Simulation summary

crystal & symmetry & method & remark & formation enthalpy [eV/atom] & experiment \\
\hline
yttrium zirconium arsenide (Y$_2$ZrAs$_3$) & I4/mmm, No. 139 & r²SCAN & - & -1.63 & - \\
Ta-Co-Ir compound TaCoIr$_2$ & I$\bar{4}$m2, No. 119 & optB88-vdW & doubtful: it includes the strain energy of another functional's geometry & -0.43 & - \\
Al$_3$N$_2$P & P3m1, No. 156 & PBEsol & - & -0.87 & - \\
cesium magnesium zinc arsenide (CsMgZn$_3$As$_3$) & Pmm2, No. 25 & PBEsol & - & -0.37 & - \\
Zr$_3$Se$_2$S & R32, No. 155 & r²SCAN & - & -1.65 & - \\
SrCa2SnO & P4/mmm & SCAN+rVV10 & - & -1.78 & - \\
Ag$_2$Cd$_2$In$_2$TeSe$_5$ & P1, No. 1 & HSE06 & - & -0.58 & - \\
Hf-Pd compound HfPd & P4/nmm, No. 129 & PET-OMat-S (machine-learned potential) & - & -0.64 & HfPd (Cmcm): formation enthalpy = -134.8 kJ/mol (high-temperature mixing calorimetry at 1400 K) \\
Ba-Ru-Cd compound BaRu$_2$Cd & R$\bar{3}$m, No. 166 & HSE06 & - & 0.32 & - \\
lanthanum gold oxide (La$_4$Au$_2$O) & I4/mmm, No. 139 & r²SCAN & - & -1.37 & - \\
Li$_4$Ba$_2$Ca$_2$Sb$_3$As & Cm, No. 8 & MACE-MPA-0 (machine-learned potential) & - & -0.96 & - \\
Hf$_3$STe$_3$Se$_2$ & P1, No. 1 & HSE06+D3(BJ) & - & -1.30 & - \\
Au-Ag-Sn compound AuAgSn$_4$ & P2/m, No. 10 & vdW-DF-cx & - & 0.00 & - \\
AuAlS2 & I-42d & r2SCAN+D3(BJ) & doubtful: it includes the strain energy of another functional's geometry & -0.76 & - \\
titanium niobium aluminum carbide (TiNb$_2$AlC$_3$) & R3m, No. 160 & r2SCAN+SOC & doubtful: it includes the strain energy of another functional's geometry & -0.44 & - \\
cesium sodium indium bromide (Cs$_2$NaInBr$_6$) & Fm$\bar{3}$m, No. 225 & r²SCAN & - & -1.75 & - \\
CuLu$_3$Sb$_2$Te$_2$ & P$\bar{4}$m2, No. 115 & r²SCAN & - & -0.74 & - \\
Ca$_2$AuO$_2$Br & R$\bar{3}$m, No. 166 & r²SCAN & - & -2.30 & - \\
yttrium iridium copper carbide (Y$_2$IrCuC) & P4/mmm, No. 123 & MS0 & - & -0.45 & - \\
BeZn4S4Se & R3m & r²SCAN & - & -0.97 & - \\
HfS2 & Pbcn & r²SCAN & - & -1.73 & - \\
BeZn$_4$Se$_2$Te$_3$ & Cm, No. 8 & AM05 & doubtful: it includes the strain energy of another functional's geometry & -0.49 & - \\
NbW3 & P42/mmc & PET-MAD-S 1.6 (machine-learned potential) & - & 0.06 & - \\
Ta$_2$HfSi$_2$C$_5$ & P3m1, No. 156 & HSE06 & - & -0.05 & - \\